* Cu3SiTe3 (space group #148): r2SCAN total magnetic moment per atom 0.00 μ_B/atom
* NiTeO4 (space group P21/c): r2SCAN degree of spin polarisation of a current flowing in the best direction 0.0 %, largest altermagnetic splitting between spin-up and spin-down bands 0.00 eV, mean altermagnetic spin-splitting energy ⟨ΔE⟩ 0.000 eV, energy of the lowest non-altermagnetic order relative to the lowest altermagnetic order -8.6 meV per magnetic atom
* PdMn2Ca2As3 (space group #194): r2SCAN volume 21.5 Å^3/atom
* Tc2Ca (space group #194): r2SCAN compression modulus 149 GPa
* LuHO (space group #216): HSE06 theoretical E_g (direct) 5.61 eV
* SnRh4 (space group #87): PBE heat of formation -0.19 eV atom⁻¹
* VCrRb2Cl6 (space group #139): r2SCAN+rVV10 volume 24.5 Å^3/atom
* RhAuTeBr2 (space group #11): HSE06 theoretical E_g (direct) 1.71 eV
* CuSiO3 (space group #51): r2SCAN+rVV10 crystal density 4.14 g/cm^3, signed distance to the hull of all other phases (positive above) 56 meV per atom, E_coh per atom 5.60 eV atom⁻¹
* FeCoSiO4 (space group #36): r2SCAN+U total magnetic moment per atom 0.00 μ_B/atom
* Sn4ReLi (space group #140): r2SCAN heat of formation 0.02 eV atom⁻¹
* delta-AlLiO2: PBE crystal density 3.40 g/cm^3, signed distance to the hull of all other phases (positive above) 54 meV per atom, E_coh per atom 5.49 eV atom⁻¹; vs observed: density = 3.51 g/cm³ (δ)
* K6AsI3 (space group #163): PBE heat of formation -0.96 eV atom⁻¹
* PdBaTe (space group #186): PBE total magnetic moment per atom 0.00 μ_B/atom
* FeAs (space group #129): r2SCAN volume 21.1 Å^3/atom; vs observed: FeAs (Pnma): volume = 13.81 Å³/atom (diffraction)
* Lu2Ba2O4Te (space group #65): PBE volume 21.3 Å^3/atom